First-principles data

When tetragonal PdSrF$_4$ in I4/mcm, no. 140 is calculated with DFT (PBEsol), the theoretical energy band gap is 1.03 eV.

We ran PBE+D3(BJ) on monoclinic ZrHfS$_4$ in C2/m, no. 12 ((100) plane strained biaxially by +1%) (remark: doubtful) and found that its conduction-band effective mass is 0.63 mₑ.

We ran DFT (PBE) on Zn2Cd2HgSe5 in P3m1 and found that its V/N is 27.5 Å^3/atom.

We ran DFT (PBEsol) on Sr2HfTiO6 in Amm2 (-1% biaxial strain in the (001) plane) and found that its strain energy E$_s$ is 2.866 meV/atom and its half-trace of the in-plane stress tensor (compression negative) is -3.359 GPa.

We ran SevenNet-l3i5 (machine-learned potential) on monoclinic VNbWSi$_6$ in P2, no. 3 and found that its shear modulus (VRH average) is 62.54 GPa and its polycrystalline Young's modulus (Hill) is 168.5 GPa.

We ran MACE-MPA-0 (machine-learned potential) on rhombohedral AlGa$_2$ScO$_6$ in R3, no. 146 ((0001) plane strained biaxially by -3%) and found that its strain energy E$_s$ is 25.13 meV/atom and its half-trace of the in-plane stress tensor (compression negative) is -13.88 GPa.

We ran DFT (PBE) on alpha-Ti in P63/mmc and found that its density of states within about 0.2 eV of the Fermi energy is 1.096 states/eV per atom and its mean magnitude of the group velocity on the Fermi surface is 2.703 10⁵ m/s.

When Ca2ZrTiO6 in P4/mmm is calculated with DFT (PBEsol), the incompressibility is 176 GPa.

We ran LAK on Mo6C5 in C2/m and found that its density of states within about 0.4 eV of the Fermi energy is 0.582 states/eV per atom.

We ran PBE+U on trigonal VMgNaF$_6$ in P$\bar{3}$1c, no. 163 and found that its largest local spin magnetic moment μ$_{spin}$ is 1.890 Bohr magnetons.

We ran PET-OMat-S+D3(BJ) (machine-learned potential) on tetragonal GaAuGeSe$_4$ in I$\bar{4}$, no. 82 and found that its incompressibility is 41 GPa.

When orthorhombic MoW$_3$O$_{12}$ in Pmm2, no. 25 ((001) plane strained biaxially by +0.8%) is calculated with DFT (PBEsol) (remark: without LO-TO splitting), the highest-frequency Γ mode without LO–TO splitting is 997 cm⁻¹.

We ran PET-OMat-S (machine-learned potential) on Al5P2As3 in R3m (-1% biaxial strain in the (0001) plane) and found that its strain energy E$_s$ is 2.379 meV/atom and its half-trace of the in-plane stress tensor (compression negative) is -1.700 GPa.

When tetragonal VBiO$_4$ in P$\bar{4}$m2, no. 115 (at 20 GPa) is calculated with rev-vdW-DF2, the density of states at the Fermi level is 0.817 states/eV per atom.

When PtSn4 in Ccce is calculated with SevenNet-0 (machine-learned potential), the ΔE$_f$ is -0.32 eV atom⁻¹.

We ran DFT (PBEsol) on rhombohedral GaScN$_2$ in R$\bar{3}$m, no. 166 and found that its theoretical energy band gap is 0.78 eV.

When orthorhombic InB$_2$AlP$_4$ in Amm2, no. 38 (+2% strain applied along the [001] axis) is calculated with r2SCAN meta-GGA, the hole effective mass (harmonic mean over directions) is 0.293 mₑ, the strain energy E$_s$ is 3.862 meV/atom and the longitudinal stress in uniaxial tension (+) or compression (−) is 3.775 GPa.

When TiO2 (P42/mnm) is measured, the volume is 10.41 Å³/atom (diffraction). We ran PW91 on TiO2 in P42/nmc and found that its V/N is 10.2 Å^3/atom.

We ran PET-OMAD-S (machine-learned potential) on orthorhombic PbNa$_2$PBr in Cmmm, no. 65 and found that its lowest zone-center optical phonon frequency (negative if imaginary) is -35.25 cm⁻¹.

When monoclinic Ta$_2$ScLaS$_8$ in Cm, no. 8 is calculated with DFT (PBE) (remark: doubtful), the hole effective mass (harmonic mean over directions) is 2.401 mₑ.

When tetragonal CrZr$_{10}$Sb$_5$ in I422, no. 97 is calculated with DFT (PBE), the V/N is 21.8 Å^3/atom.

Measurements on W (Im-3m) find a volume of 15.85 Å³/atom (diffraction). We ran DFT (PBE) on W and found that its V/N is 16.1 Å^3/atom.

When monoclinic Zr$_2$HfN$_3$ in P2/m, no. 10 ((001) plane strained biaxially by -1.5%) is calculated with SevenNet-0 (machine-learned potential), the V/N is 11.9 Å^3/atom.

We ran MACE-MPA-0 (machine-learned potential) on orthorhombic Ga$_2$Tl$_2$SeTe$_3$ in Fmm2, no. 42 (uniaxial ε_[100] = +1.5%, ε$_⊥$ = 0) and found that its strain energy E$_s$ is 1.451 meV/atom and its longitudinal stress in uniaxial tension (+) or compression (−) is 0.985 GPa.

We ran DFT (PBE) on orthorhombic Zn$_3$CaO$_4$ in Amm2, no. 38 (remark: doubtful) and found that its total (electronic + ionic) dielectric constant is 9.7.

In experiments on WP (Pnma), the volume is 14.39 Å³/atom (diffraction). When tetragonal WP in I4$_1$md, no. 109 is calculated with r2SCAN meta-GGA, the V/N is 14.5 Å^3/atom.

We ran DFT (PBEsol) on rhombohedral Ni$_2$SSe in R$\bar{3}$m, no. 166 and found that its C13 is 122.9 GPa, its C33 is 174.5 GPa, its C44 is 79.41 GPa, its Hill-averaged Poisson ratio is 0.362, its aggregate compressional wave velocity V$_P$ is 5.408 km/s and its transverse wave speed c$_T$ in a polycrystalline solid is 2.517 km/s.

We ran DFT-LDA on perovskite VCdO$_3$ and found that its magnetic moment per atom is 0.00 μB per atom.

We ran DFT-LDA on Fe2Co4InSi in R-3m and found that its largest local spin magnetic moment μ$_{spin}$ is 2.948 Bohr magnetons.

We ran DFT (PBE) on RuPdNiSi6 in I4mm and found that its density of states within about 0.2 eV of the Fermi energy is 0.299 states/eV per atom.

We ran r2SCAN+D3(BJ) on cubic LiCd$_2$Ge in F$\bar{4}$3m, no. 216 (at 4.5 GPa) and found that its theoretical energy band gap is 0.00 eV.

As measured, NbLiO3 (R3c) has a band gap of 3.88 eV (UV absorption edge). We ran DFT (PBE) on ilmenite-type NbLiO$_3$ and found that its theoretical energy band gap is 3.73 eV.